At the LDA level, the point defect Va_{C}× (5-fold site) in rhombohedral aluminum carbide (supercell size: 28 atoms, chemical potential limit: C-rich) (remark: doubtful: it includes the strain energy of another functional's geometry) shows a formation energy of 2.91 eV.
At the PET-OMat-S (machine-learned potential) level, the point defect Ga_{Zn} in ZnAl2 (space group No. 164) (-3% (0001) biaxial strain ({111} of the parent cubic lattice), 1 out of 9 replaced) shows a substitution energy of 0.17 eV.
At the PBE level, the (110) surface of Fe2CoAu (space group Pmmm) (4.3 Å film) shows a density of states within about 0.2 eV of the Fermi level of 1.081 states/eV per atom and a largest spin moment on one atom of 2.843 μB.
According to PBE, VNbC2 (space group P4/mmm) has a volume of 10.3 Å³/atom.
According to TPSS, the Ge2Si3(110) surface (space group No. 12) (d_slab = 7.7 Å, hydrogen termination) has an ionization energy of 4.88 eV.
At the PBE+D3(BJ) level, TiMoS2Se2 (space group No. 187) shows a density of states within about 0.4 eV of the Fermi level of 0.388 states/eV per atom.
According to SevenNet-0 (machine-learned potential), Ni2GeSi (space group No. 4) has a lowest optical phonon at the zone centre (negative if imaginary) of 86.01 cm⁻¹.
According to PBE, the point defect Cl_{O} (4-fold site) in M'-yttrium tantalate (space group No. 13) (site fraction 1/16) (remark: doubtful) has a largest spin moment on one atom of 0.188 μB.
At the PBE level, the GeSi3(100) surface (space group No. 10) (d_slab = 12.8 Å, hydrogen termination) shows a surface energy relative to the bulk and H2 molecules of 0.189 J/m².
According to PW91, the (110) surface of CoCuAs4 (space group P-1) (11.6 Å film) has a density of states within about 0.2 eV of the Fermi level of 0.533 states/eV per atom.
At the PBE level, the (001) surface of rock-salt MgSe (space group Fm-3m) (10.9 Å film) shows a computed smallest direct gap of 2.360 eV. When bulk MgSe (zinc blende, F-43m) is measured, the band gap is 4.05 eV (300 K).
According to PBEsol, the WZ aluminum arsenide(11-20) surface (6.1 Å slab) has an electron affinity of 4.51 eV. Experimentally, AlAs (zincblende, F-43m) has an electron affinity of 3.5 eV (298 K).
According to PBE, Ba4Sn3PbS8 (space group No. 1) has a formation energy of -1.32 eV/atom.
According to MACE-MPA-0 (machine-learned potential), the point defect Cd_{Co} in cobalt ditelluride (CoTe2) (space group No. 58) (site fraction 1/8) has a substitution energy of 1.22 eV.
According to PBE, the (11-20) surface of YAlO3 (space group R-3c) (8.0 Å film) has a surface energy of 1.22 J/m2.
At the HSE06@PBE level, the (001) face of stishovite (silica) (8.0 Å slab) shows a computed band gap of 4.56 eV. Experiment gives bulk SiO2 (P42/mnm) an optical gap of 8.75 eV (single crystal, 290 K, optical absorption threshold).